Simulation summary

DFT (LDA) predicts that Ru2As3P (Pm) has a mean atomic volume of 16.0 Å^3/atom. DFT (r2SCAN) gives Zr3Ti2VPd2 (C2) a mean atomic volume of 17.8 Å^3/atom. DFT (PBEsol) predicts that Sr2Bi2O2Se3 (C2/m) (-3% biaxial strain in the (001) plane) has a mean atomic volume of 23.1 Å^3/atom. Experiment gives unstrained Sr2Bi2O2Se3 (P21/c) a volume of 24.33 Å³/atom (295 K, diffraction). DFT (PBEsol) gives ordered BaSi0.25Ge0.75 (Cm) a mean atomic volume of 31.2 Å^3/atom. DFT (r2SCAN) predicts that NiSbSn (R-3m) has a mean atomic volume of 20.8 Å^3/atom. r²SCAN+rVV10 predicts that Mo5Ru3Ni2 (Cm) (at 10 GPa) has a mean atomic volume of 13.4 Å^3/atom. optPBE-vdW gives Ga7P2Bi2Sb3 (R3m) (at 2 GPa) a mean atomic volume of 27.4 Å^3/atom. DFT (PBEsol) predicts that GaAl2P3 (P3m1) has a mean atomic volume of 20.3 Å^3/atom. DFT (r2SCAN) predicts that TiSiC2 (Pmm2) has a mean atomic volume of 11.3 Å^3/atom. DFT (PBEsol) gives Ba2MgAgAl4 (C2/m) (+0.8% uniaxial strain along [010]) a mean atomic volume of 27.5 Å^3/atom. DFT (PBEsol) predicts that NiTa2Ge2 (C2/m) has a mean atomic volume of 14.8 Å^3/atom. rSCAN predicts that PdCu (R-3m) (at 6 GPa) has a mean atomic volume of 13.0 Å^3/atom. As measured, PdCu (Pm-3m) at ambient pressure has a volume of 13.34 Å³/atom (diffraction). DFT (r2SCAN) predicts that La2AsPO8 (I-4) (+1% uniaxial strain along [100]) has a mean atomic volume of 12.9 Å^3/atom. OFR2 gives Sc4GeAsTe2 (P2/m) a mean atomic volume of 22.6 Å^3/atom. DFT (PBEsol) gives Ti3Ru2Ir (I4/mmm) (+2.4% biaxial strain in the (001) plane) a mean atomic volume of 14.6 Å^3/atom. vdW-DF2 predicts that Pb2AlNbO6 (Fm-3m) has a mean atomic volume of 13.0 Å^3/atom. MACE-MPA-0 (machine-learned potential) gives Ni3Mn3Ga2 (Pmmm) (remark: not the ground state; doubtful: it relaxed to a cell whose proportions differ from the given one's by over 8%) a mean atomic volume of 12.7 Å^3/atom. BEEF-vdW gives YHf2Al4 (I4/mmm) (-1.6% biaxial strain in the (001) plane) a mean atomic volume of 19.9 Å^3/atom. DFT (LDA) predicts that Mg2Co3Ga (R-3m) has a mean atomic volume of 13.0 Å^3/atom. DFT (PBEsol) gives Pb2SnZnS4 (Pm) a mean atomic volume of 26.9 Å^3/atom. DFT (r2SCAN) predicts that Nb2Co2GeGa (Pmc21) has a mean atomic volume of 14.0 Å^3/atom. DFT (PBEsol) gives Ce2ZnNiN (P4/mmm) a mean atomic volume of 17.7 Å^3/atom. DFT (PBEsol) gives LaNiSb (P63/mmc) a mean atomic volume of 23.0 Å^3/atom. DFT (r2SCAN) predicts that MgPtF6 (P-31c) has a mean atomic volume of 12.0 Å^3/atom. DFT (LDA) predicts that YB6 (Pm-3m) has a mean atomic volume of 9.4 Å^3/atom. hybrid DFT (HSE06) gives double perovskite LiLa2NbO6 (+2.4% biaxial strain in the (001) plane) a mean atomic volume of 13.2 Å^3/atom. DFT (r2SCAN) gives V3MnGa2C2 (P3m1) a mean atomic volume of 11.8 Å^3/atom. PET-OMat-S (machine-learned potential) predicts that CoNi2Cu3Al6 (Pm) (+3% biaxial strain in the (001) plane) has a mean atomic volume of 12.9 Å^3/atom. DFT (PBEsol) predicts that orthorhombic Ni2Si (+1% uniaxial strain along [010]) has a mean atomic volume of 10.6 Å^3/atom. In the lab, unstrained Ni2Si (Pnma) shows a volume of 10.92 Å³/atom (diffraction). PET-MAD-S 1.6 (machine-learned potential) predicts that SrK6F8 (R-3) has a mean atomic volume of 18.6 Å^3/atom. DFT (r2SCAN) predicts that HfNiGa (P-62m) (-1.5% biaxial strain in the (0001) plane) has a mean atomic volume of 15.0 Å^3/atom. rev-vdW-DF2 predicts that CO2 (Fm-3m) has a mean atomic volume of 7.5 Å^3/atom. In experiments on CO2 (Pa-3), the volume is 14.82 Å³/atom (150 K, diffraction).